DFT results

PET-OMat-S (machine-learned potential) gives Zr4Al3C6 (P63/mmc) (+2% strain applied along the [11-20] axis) an average volume per atom of 13 Å³/atom.

PET-OMat-S (machine-learned potential) gives 3C-SiC (F-43m) (ε_biax = +3% in the (110) plane) an average volume per atom of 11 Å³/atom. Measurements on unstrained SiC (F-43m) find a volume of 10.35 Å³/atom (diffraction).

PBE predicts that Ti (Fm-3m) (at 2 GPa) has an average volume per atom of 17 Å³/atom. In experiments on Ti (P63/mmc) at ambient pressure, the volume is 17.66 Å³/atom (diffraction).

revPBE predicts that half-Heusler YNiBi (ε_biax = +1.5% in the (001) plane) has an average volume per atom of 23 Å³/atom.